Computed values

- Ba2BeN2 in I4/mmm, No. 139, +1.5% uniaxial deformation along [100]: PBEsol+D3(BJ) energy relative to the unstrained cell 1.183 meV/atom, uniaxial stress, positive in tension 1.319 GPa
- MgCd3Te4 in Amm2: DFT-r2SCAN lattice constant a 4.629 Å, lattice constant b 9.244 Å, lattice constant c 13.04 Å, density 5.188 g/cm³, mean distance to the nearest neighbour 2.820 Å
- beta-BeO, -1% uniaxial deformation along [110]: DFT-HSE06 volume 7.0 Å³/atom; vs experiment: unstrained BeO (P42/mnm): volume = 6.97 Å³/atom (diffraction)
- ordered In0.2Ga0.8P0.4As0.6 in R3m, No. 160, -1.2% biaxial strain parallel to (0001): DFT-HSE06 (remark: without LO-TO splitting) highest zone-center phonon frequency 382 cm-1
- In2ScAlO6 in R-3, No. 148: PET-OMat-S (machine-learned potential) bulk modulus 144 GPa
- NiSi2 in P4/mmm, No. 123: rVV10 calculated band gap 0.00 eV
- HfVCS in P-6m2, No. 187: PET-MAD-S 1.6 (machine-learned potential) bulk modulus 176 GPa
- BaSrSbI in R3m: DFT-PBEsol formation energy -1.45 eV/atom